DFT results

formula & space group & case & theory & result & experiment \\
\hline
CdZnSSe & P-6m2 & - & rev-vdW-DF2 & D$_{calc}$ 4.540 g/cc; average nearest-neighbor distance 2.475 Å; lattice parameter a 4.139 Å; lattice constant c 14.24 Å; ⟨d⟩ from the Cd site to its 3 NNs 2.467 Å & - \\
BAl$_{3}$N$_{2}$P$_{2}$ & Pm & - & DFT-PBE & D$_{calc}$ 2.836 g/cc; average nearest-neighbor distance 1.873 Å; lattice parameter a 5.344 Å; b-axis length 3.377 Å; lattice constant c 5.903 Å; ∠(a, c) of the conventional cell 92.97 deg & - \\
AgAsF$_{4}$ & Cmmm & - & DFT-PBEsol & D$_{calc}$ 4.581 g/cc; average nearest-neighbor distance 2.095 Å; lattice parameter a 7.425 Å; b-axis length 7.661 Å; lattice constant c 3.298 Å; ⟨d⟩ from the As site to its 6 NNs 2.077 Å & - \\
Li$_{2}$PbTa$_{2}$O$_{7}$ & I4/mmm & - & DFT-PBEsol & D$_{calc}$ 8.106 g/cc; average nearest-neighbor distance 2.038 Å; lattice parameter a 3.960 Å; lattice constant c 18.16 Å; ⟨d⟩ from the Ta site to its 6 NNs 1.989 Å & - \\
BaPbTi$_{2}$O$_{6}$ & Fm$\bar{3}$m & - & DFT-PBEsol & D$_{calc}$ 7.206 g/cc; average nearest-neighbor distance 2.140 Å; lattice parameter a 7.907 Å; ⟨d⟩ from the Pb site to its 12 NNs 2.795 Å & - \\
Sr2RuNbO6 & P4/mmm & - & DFT-PBE & D$_{calc}$ 5.957 g/cc; average nearest-neighbor distance 2.137 Å; lattice parameter a 4.033 Å; lattice constant c 7.973 Å; ⟨d⟩ from the Sr site to its 12 NNs 2.846 Å & - \\
GePbCSn & P3m1 & - & DFT-PBEsol & D$_{calc}$ 7.746 g/cc; average nearest-neighbor distance 2.361 Å; lattice parameter a 3.481 Å; lattice constant c 8.387 Å; Pb-site bond distance averaged over the first neighbor shell 2.400 Å & - \\
ZrPtSi & Pnma & - & DFT-PBE & D$_{calc}$ 10.52 g/cc; average nearest-neighbor distance 2.589 Å; lattice parameter a 6.647 Å; b-axis length 3.926 Å; lattice constant c 7.609 Å; ⟨d⟩ from the Zr site to its 15 NNs 3.070 Å & a = 6.597, b = 3.902, c = 7.539 Å (quoted from experiment, on the paper's own axes) \\
B2 TiRh & Pm$\bar{3}$m & - & DFT-PBEsol & D$_{calc}$ 8.657 g/cc; average nearest-neighbor distance 2.658 Å; lattice parameter a 3.070 Å; ⟨d⟩ from the Ti site to its 8 NNs 2.658 Å & a = 3.126 Å (CsCl type, 1273 K, X-ray diffraction); TiRh (phase not stated): density = 8.31 g/cm³ \\
ordered Hf$_{0.5}$Zr$_{0.5}$Ta$_{0.5}$Nb$_{0.5}$O$_{4}$ & Cmm2 & - & DFT-PBE & D$_{calc}$ 7.427 g/cc; average nearest-neighbor distance 2.050 Å; lattice parameter a 6.911 Å; b-axis length 6.919 Å; lattice constant c 6.280 Å; ⟨d⟩ from the Zr site to its 6 NNs 2.142 Å & - \\
HfZrTiS6 & P3m1 & - & DFT (r2SCAN) & D$_{calc}$ 5.097 g/cc; average nearest-neighbor distance 2.507 Å; lattice parameter a 4.661 Å; lattice constant c 8.828 Å; S-site bond distance averaged over the first neighbor shell 2.853 Å & - \\
wurtzite manganese monoxide & P6$_{3}$mc & non-spin-polarized & DFT-PBEsol & D$_{calc}$ 6.742 g/cc; average nearest-neighbor distance 1.875 Å & MnO (Fm-3m): density = 5.37 g/cm³ (296 K) \\